First-principles data

Y2Pt3PdAl2 (space group P3m1) / HSE06 / average DOS within approximately ±0.2 eV of the Fermi level: 0.413 states/eV per atom
MgHg₂Zn₂Te₅ (space group Imm2) / PET-OMAD-S (machine-learned potential) / compression modulus: 42 GPa
BeZn₂S₃ (space group Imm2) / r²SCAN+D3(BJ)-ATM / static dielectric constant ε0: 8.1
LiNaNb₂S₆ (space group Pmm2) / PBEsol / calculated band gap: 0.22 eV
KAs₄O₆I (space group P6/mmm) / GLLB-SC / calculated lowest direct band-gap energy E_dir: 4.722 eV
Ti₃PbB (space group Pm-3m) / LDA / atomic volume: 15.4 Å³ per atom
LaPt₃Cu₂ (space group P6/mmm), fixed LaNi₃Cu₂ cell / SG4 / average DOS within approximately ±0.2 eV of the Fermi level: 0.488 states/eV per atom
HfTi₂S₆ (space group P-31m), fixed HfNb₂S₆ cell / r²SCAN+D3(BJ) (remark: without LO-TO splitting) / ω_max(Γ): 367 1/cm
K₂HfTeO₆ (space group Fm-3m), uniaxial strain ε = -2.4% along [001] / r²SCAN+D3(BJ) / static dielectric constant ε0: 15.3
TiNbMo₄ (space group P-3m1) / HISS / C33: 286.9 GPa / C44: 100.3 GPa / Poisson's ratio (Hill): 0.338 / isotropic aggregate VP: 6.265 km/s / vt (polycrystal): 3.099 km/s / Debye temperature ΘD from the average sound velocity: 413.4 K
Ba₂LaNbO₆ (space group I4/m), uniaxial strain ε = -1.6% along [100] / HSE06+BSE (remark: doubtful) / ground-state direct-exciton binding energy: 0.609 eV / energy of the lowest optically active exciton: 4.272 eV / refractive index at λ = 589 nm from the Bethe–Salpeter equation: 2.234
TaMo₃C₂N₂ (space group P3m1) / PET-OMAD-S (machine-learned potential) / lowest optical-branch frequency at the BZ center (negative for an imaginary mode): 111.5 1/cm
cubic CeO₂, ε_biax = +0.5% in the (111) plane / optPBE-vdW (remark: without LO-TO splitting) / ω_max(Γ): 417 1/cm [expt.: unstrained CeO2 (cubic fluorite, Fm-3m): highest zone-centre phonon = 462 cm⁻¹ (powder, Raman spectroscopy)]
NbMo₃S₂Se₆ (space group P3m1) / r²SCAN+rVV10 / calculated band gap: 0.00 eV
Ga2Al2As3Sb (space group Cmm2), +1% uniaxial strain along [010] / r²SCAN (remark: without LO-TO splitting) / ω_max(Γ): 361 1/cm
Cs₂ZrBr₅Cl (space group Cm) / rMGGAC (remark: doubtful) / conduction-band effective mass: 2.42 m_0
Pd4Ag3 (space group I4/mmm) / r²SCAN+SOC (remark: doubtful: it includes the strain energy of another functional's geometry) / formation energy from the elements: -0.05 eV/atom
Al₄NAs₂P (space group P3m1) / LDA / formation energy from the elements: -0.56 eV/atom
Ni₂ScGe₂ (space group I4/mmm) / MACE-MPA-0 (machine-learned potential) / compression modulus: 117 GPa
ZnInGaSnN₄ (space group Pm) / PET-OMAD-S (machine-learned potential) / atomic volume: 13.4 Å³ per atom
Cd3PbSe4 (space group R3m), on the lattice of Cd3HgSe4 / DD-r²SCANH / calculated band gap: 1.90 eV
MgAg₂GeS₄ (space group I-42m) / r²SCAN (remark: without LO-TO splitting) / ω_max(Γ): 371 1/cm
LiTiRhPb (space group F-43m), -0.5% uniaxial strain along [001] / DD-RSH-CAM / calculated lowest direct band-gap energy E_dir: 1.817 eV
CdZn₄Te₅ (space group I-4m2) / Stillinger-Weber (force field) / atomic volume: 29.4 Å³ per atom